Calculated properties

| formula | space group | case | theory | remark | result | experimental value |
|---|---|---|---|---|---|---|
| Al<sub>3</sub>Ni<sub>2</sub>Dy | P6/mmm | - | PBE | 4f levels left out | calculated gap between filled and empty bands at the mesh's k-points, which can be wider than the band gap (0 if under 0.1 eV) 0.00 eV | - |
| fluorite-type NiSi<sub>2</sub> | - | - | PBE | without LO-TO splitting | highest zone-center phonon frequency 312 cm-1 | - |
| VTaP<sub>2</sub> | Pmm2 | - | PBEsol | - | density 8.563 g/cm³; mean distance to the nearest neighbour 2.422 Å; lattice constant a 3.191 Å; lattice constant b 3.231 Å; lattice constant c 5.528 Å; mean distance from the V site to its 6 nearest neighbours 2.409 Å | - |
| InBN<sub>2</sub> | P3m1 | - | PET-OMAD-S (machine-learned potential) | - | lowest optical phonon at the zone centre (negative if imaginary) 190.8 cm⁻¹ | - |
| InCu<sub>3</sub>Sr<sub>2</sub>O<sub>7</sub> | Pmmm | at 8 GPa | PBE | - | density of states within about 0.4 eV of the Fermi level 0.246 states/eV per atom | - |
| MgGeSi<sub>2</sub>O<sub>7</sub> | C2 | - | PBEsol | - | volume 10.4 Å³/atom | - |
| NbTa<sub>3</sub>TiC<sub>5</sub> | Imm2 | +0.75% uniaxial strain along [001] | PBE | - | longest distance from Ta to its first shell of neighbours 2.248 Å; mean transverse strain -0.170 % | - |
| C14 Laves phase TiFe2 | P63/mmc | +3.6% uniaxial strain along [0001] | r2SCAN | doubtful | density of states within about 0.4 eV of the Fermi level 0.654 states/eV per atom; spin polarisation near the Fermi level -13.14 %; largest spin moment on one atom 2.464 μB | TiFe2 (P63/mmc): ordered moment 1.4 μB (for Fe, the largest, on the 6h site, at 4 K) |